Calculated properties

We ran r2SCAN+rVV10 on L10 iron platinum (uniaxial strain ∥ [100]: +3%, transverse dimensions constant) and found that its N(E) within ~0.2 eV of E_F is 0.658 states/eV per atom, its mean Fermi speed is 5.011 10⁵ m/s, its DOS spin polarization near E_F is -59.42 %, its maximum spin magnetic moment on a single atom is 3.288 μB, its strain energy is 14.47 meV per atom and its applied uniaxial stress (σ > 0 for tension) is 10.54 GPa. In the lab, FePt (P4/mmm) shows an ordered moment of 2.8 μB (for Fe, by neutron diffraction, on a bulk sample).
When CsGaSe2 in C2/c (at 2 GPa) is calculated with HSE06, the calculated band gap is 3.52 eV.
When La4Sb2S3 in P-3m1 is calculated with optB88-vdW, the VRH shear modulus G is 10.57 GPa, the E_VRH is 28.78 GPa, the stiffness matrix element C11 is 82.32 GPa, the stiffness matrix element C12 is 30.21 GPa and the stiffness matrix element C13 is 20.11 GPa.
We ran r2SCAN+D3(BJ)-ATM on ordered Rb0.75K0.25I in Cmmm (-2% equibiaxial strain in (001)) and found that its lowest zone-center optical phonon frequency (negative if imaginary) is 21.06 cm⁻¹, its average high-frequency dielectric constant is 2.735 and its mean long-wavelength refractive index is 1.654.
When As2Te5 in Fdd2 is calculated with PBEsol (remark: doubtful: the gap is so narrow that the bands may be inverted), the conduction-band effective mass is 0.30 m_e.
We ran r²SCAN on Zr3AgZn2 in P4/mmm (+1.6% equibiaxial strain in (001), other strain components zero) and found that its ⟨d_NN⟩ is 2.917 angstrom, its d_min(Ag–first shell) is 3.016 angstrom and its distance from silver to the furthest atom in its first coordination sphere is 3.552 angstrom.
We ran HSE06 on BaMgAu2V2O8 in P-3 (in the BaMgAg2V2O8 lattice) (remark: without LO-TO splitting) and found that its highest Γ-point phonon frequency is 922 cm⁻¹.
We ran TPSS on CaFe2Si2 in I4/mmm ([100] axis strained uniaxially by +2%) and found that its calculated band gap is 0.00 eV.
When Cs2HgBr in Cmcm is calculated with PBEsol (remark: without LO-TO splitting), the highest Γ-point phonon frequency is 82 cm⁻¹.
When SeO2 in P42/mbc is calculated with rVV10 (remark: without LO-TO splitting), the highest Γ-point phonon frequency is 868 cm⁻¹.
We ran SOGGA on MgHfZrPd in P4mm and found that its calculated band gap is 0.00 eV.
We ran PBEsol on ZnTiN2 in I-42d (+3% biaxial strain in the (001) plane) and found that its average volume per atom is 12.0 A^3/atom.
We ran SevenNet-0 (machine-learned potential) on ordered Sn0.4Si0.4Ge0.2 in Cm and found that its ΔE_f is 0.10 eV/atom.
We ran PET-MAD-S 1.6 (machine-learned potential) on Sr2Pd in I4/mcm and found that its VRH shear modulus G is 12.26 GPa, its E_VRH is 32.27 GPa, its stiffness matrix element C11 is 61.59 GPa, its stiffness matrix element C12 is 18.59 GPa, its stiffness matrix element C13 is 13.51 GPa and its stiffness matrix element C33 is 50.28 GPa.
We ran DSH+SOC on zinc-blende beryllium selenide (+1% equibiaxial strain in (001)) and found that its calculated band gap is 3.72 eV. Experimentally, unstrained BeSe (F-43m) has a band gap of 4.2 eV.
When TiRhSn in P63/mmc is calculated with OFR2, the N(E) within ~0.2 eV of E_F is 0.672 states/eV per atom.
We ran TASK on Rh2FeSb in I4/mmm and found that its calculated band gap is 0.00 eV.
When CsNaSeF6 in P312 (+1% equibiaxial strain in (0001)) is calculated with PET-MAD-S 1.6 (machine-learned potential), the strain energy is 0.486 meV per atom and the average in-plane stress (σ_xx + σ_yy)/2 (tensile > 0) is 0.382 GPa.
We ran HSE06 on TaVGa in Imma (+0.5% equibiaxial strain in (100)) and found that its average volume per atom is 15.2 A^3/atom.
When epsilon-FeSi-type nickel monosilicide ([111] axis strained uniaxially by +1.2%) is calculated with HSEsol, the N(E) within ~0.2 eV of E_F is 0.240 states/eV per atom, the strain energy is 1.183 meV per atom and the applied uniaxial stress (σ > 0 for tension) is 2.635 GPa.
We ran r²SCAN on BaSrBiInS5 in Cmc21 and found that its conduction-band effective mass is 0.31 m_e.
We ran PBEsol on MgCd3S4 in Pmm2 (remark: without LO-TO splitting) and found that its highest Γ-point phonon frequency is 339 cm⁻¹.
We ran PET-OMat-S (machine-learned potential) on Ta3W6Nb2Mo in Immm and found that its bulk elastic modulus is 242 GPa.
We ran PET-OMat-S (machine-learned potential) on chalcopyrite zinc germanium arsenide (+3.6% equibiaxial strain in (110), other strain components zero) and found that its strain energy is 25.75 meV per atom and its average in-plane stress (σ_xx + σ_yy)/2 (tensile > 0) is 4.414 GPa.